a-InGaZnO₄ model prepared by cooling at 270 K/ps, In atom (neighbours O at 2.02, 2.06, 2.09 and 2.10 Å; nearest metal In at 3.08 Å; 2.66 Å from the defect) at an O vacancy (charge +1; the missing O was bonded to 1 In and 2 Zn; nearest metals Zn at 1.9 Å, Zn at 2.0 Å, In at 2.7 Å, Ga at 3.6 Å and Zn at 3.6 Å) by HSE06 on r2SCAN geometries (remark: not checked against measurements; a learned potential made the glass; this method's Ga and In couplings were 30 to 70% too small in two measured radicals; the isotropic part lacks core polarization; this form is never the stable one in HSE06) → isotropic ¹¹⁵In hyperfine coupling 43.5 MHz, principal ¹¹⁵In hyperfine value (smallest in size) 40.1 MHz, principal ¹¹⁵In hyperfine value (middle in size) 41.0 MHz, principal ¹¹⁵In hyperfine value (largest in size) 49.3 MHz
α-cristobalite SiO2(101) with 4.9 single silanols per nm², etch step (*O)TiF3 + HF(g) → *OH + TiF4(g) (HF breaking the last Ti-O back bond; once the site has reacted with 2 HF; Ti in place of the reacting Si atom; the site also has a dative bond to *OH), 1.63 nm² cell by r2SCAN+rVV10 (remark: so low a frequency is only rough) → lower bound on the transition state's imaginary frequency 163 cm-1
gaseous NiF(dmamp), name: (1-dimethylamino-2-methyl-2-propoxo)fluoronickel by B2GP-PLYP-D3(BJ)//ωB97X-D3(BJ) (remark: the singlet is spin-contaminated, so the true gap may differ much) → electronic energy of the singlet relative to the triplet 0.50 eV
gas-phase reaction NbI3 → NbI2 + I by a collision-limit estimate on ωB97M(2)//PBE0-D3(BJ) with Lindemann falloff (remark: not checked against measurements) → log10 of an upper bound on the rate constant in s⁻¹ (300 °C, in 100 Pa of N2) -12.6
N on O's site in amorphous In-Ga-Zn oxide (In:Ga:Zn = 3:2:1), at an O site originally bonded to Ga at 2.00 Å, In at 2.15 Å, In at 2.17 Å, In at 2.23 Å, Fermi level at the conduction band minimum, against ½N2 and ½O2 by HISS (remark: a learned potential made the glass; not checked against measurements, and a related check on crystals missed; one site in one model) → formation energy (charge +1) 6.46 eV, formation energy (charge -1) 4.15 eV
PbTaSe2 [P-6m2], r2SCAN structure by r2SCAN + spin-orbit coupling (remark: the lattice has imaginary phonons at 295 K in one or more functionals) → ballistic conductance per area (across the (0001) plane) 0.161 ×10¹⁵ S/m², ballistic conductance per area (across the (10-10) plane) 0.414 ×10¹⁵ S/m², ballistic conductance per area (across the (11-20) plane) 0.397 ×10¹⁵ S/m², ballistic conductance per area (across the (10-11) plane) 0.411 ×10¹⁵ S/m²
SiH₂SiH₂ on Mo(111) by rev-vdW-DF2 (remark: this method missed its lab check) → formation energy (against SiH4(g) and H2(g)) -3.17 eV
Al₃Hf [I4/mmm, #139], vacancy-mediated Al self-diffusion jump, D0_22 phase, 2.96 Å hop of Al from Wyckoff position 2b to Wyckoff position 4d, jump vector (0, -0.5, 0.25) in fractional coordinates by RPBE (remark: not checked against measurements) → energy barrier 0.63 eV, energy barrier of the reverse jump 1.10 eV
surface reaction CH₂C(C)CCCH_ads → CH₂C(C)C_ads + CHC_ads over Ru(101̄5) by optB88-vdW//rev-vdW-DF2 (remark: not checked against measurements) → reaction energy (each species adsorbed separately) -0.63 eV
neutral loss of CO on electron ionization of gaseous RuCl₂(CO) (products: RuCl₂⁺ + CO + 2 e⁻) by r2SCAN-D4//ωB97X-D3(BJ) (remark: not checked against measurements) → thermochemical threshold energy at 0 K 11.13 eV
InF₃ in its bulk form [R-3c], etch reaction InF3(s) + CO(g) → InF3(CO)(g) by ωB97M-V//r2SCAN+rVV10 (remark: only r2SCAN+rVV10 has a lab check's verdict) → overall reaction energy per atom removed 3.02 eV
appearance of O⁺ from gaseous CrOBr₂ under electron impact (co-products: CrBr₂ + 2 e⁻) by PBE0-D3(BJ)//ωB97X-D3(BJ) (remark: not checked against measurements) → thermochemical threshold energy at 0 K 18.24 eV
Ir(111), with a quarter layer of O in fcc hollows (2×2), Br atom (bonded to Br, and to Ir of the surface) of intact adsorbed Br2, coverage 0.98 per nm² by PBEsol ΔSCF on r2SCAN+rVV10 geometries (remark: not checked against measurements; at best metastable, as a reacted form is lower) → core-level Br 3d5/2 binding-energy shift (relative to Br bonded to Br in gaseous Br2, after adding the adsorbate-free surface's work function) -2.80 eV
LiPdGa2 [Fm-3m] by RPBE → lattice constant a 6.256 Å; vs lab value: a = 6.055 Å (diffraction)
an isolated pair of neutral Na and Kr atoms, lowest electronic state found, the interaction energy over the bare nuclei's repulsion by scalar-relativistic r2SCAN (remark: not checked against measurements) → screening function (0.2 Å apart) 0.267, screening function (0.25 Å apart) 0.210, screening function (0.3 Å apart) 0.165, screening function (0.35 Å apart) 0.131, screening function (0.4 Å apart) 0.106, screening function (0.45 Å apart) 0.0872
amorphous In-Ga-Zn oxide (In:Ga:Zn = 2:1:2), Zn atom (bonded to 4 O; 3.12 Å from the defect) at interstitial H (charge -1; as H on metal; nearest metals In at 1.8 Å, Zn at 1.8 Å, In at 3.0 Å, Zn at 3.1 Å and Zn at 3.2 Å) by r2SCAN (remark: not checked against measurements; a learned potential made the glass; usually not the lowest form at this charge; without the cell's charged background, about 0.2 eV higher per unit of positive charge; with the core hole its sign may differ) → initial-state Zn 1s binding-energy shift (relative to its element's mean in the defect-free film) -0.33 eV, initial-state Zn 1s binding-energy shift (relative to the same atom without the defect) -0.06 eV
amorphous In-Ga-Zn oxide (In:Ga:Zn = 3:1:1), In atom (bonded to 5 O and 1 H; to 6 O without the defect; 1.94 Å from the defect) at interstitial H (charge -1; as H on metal; nearest metals Zn at 1.7 Å, In at 1.9 Å, In at 3.0 Å, In at 3.3 Å and Ga at 3.4 Å) by LAK on r2SCAN geometries (remark: such values missed their lab check, which had only other elements; a learned potential made the glass; usually not the lowest form at this charge; the sign means little, as η is near 1) → quadrupole coupling C_Q of ¹¹⁵In 191 MHz
anatase-phase TiO₂ doped with 3 Ti-site and 1 interstitial Sc per 12-formula-unit cell, lowest in energy of the arrangements tried, cell shape and volume relaxed, space group P1, parent anatase cell axes with a ≤ b by PBEsol on r2SCAN+rVV10 geometries (remark: this method missed its lab check) → optical permittivity along a 5.84, optical permittivity along b 5.59, optical permittivity along c 5.43
the reaction AlCl2I* → AlCl2* + I* on Al/Ir-terminated IrAl(110) by optB88-vdW//rev-vdW-DF2 (remark: this method puts whole depositions too far uphill) → reaction energy (each species adsorbed separately) -0.25 eV
reaction RuClBr₂(g) + e⁻ → RuBr₂(g) + Cl⁻(g) by CCSD(T)//ωB97X-D3(BJ) (remark: not checked against measurements) → thermochemical threshold energy at 0 K -1.06 eV
AlN (wurtzite), Zn content 8.33% and Hf content 8.33% of cation sites, (0001) film, ε_xx = ε_yy = -2%, single SQS cell (Al₄₀Zn₄Hf₄N₄₈) by r2SCAN+rVV10 (remark: not checked against measurements) → static permittivity perpendicular to c (at fixed strain) 8.30, static permittivity along c (at fixed strain) 10.76
V_O with 2 N substituting for 2 adjacent O, near the amorphous HfO₂/amorphous InGaZn₄O₇ interface, z = 0.6 Å into amorphous InGaZn₄O₇, with z = 0 at interface 1 by HSE06 (remark: one site in one model) → net spin moment (charge state -2) 0.00 μB
Al₂O₃/Al₀.₂₅Ga₀.₇₅N(0001) interface with a nearby oxygen vacancy, Al₂O₃/Al₀.₂₅Ga₀.₇₅N interface #2 (N-polar, (0001̄)), 1.1 Å on the amorphous Al₂O₃ side, bonded to 3 Al by HSE06 (remark: one site in one model; the defect moves or rebonds away from this site) → net spin moment (charge state -2) 0.00 μB, shortest distance across the vacancy, Al-Al (charge state -2) 3.00 Å
HCOOH on Si(110) terminated by one H atom per surface Si atom, coverage 0.80 per nm², reacted: CH3O2 (with H from the surface, on Si) by r2SCAN+rVV10 (remark: not checked against measurements; other products may be lower) → reactive adsorption energy from the gas (negative if exothermic) -1.10 eV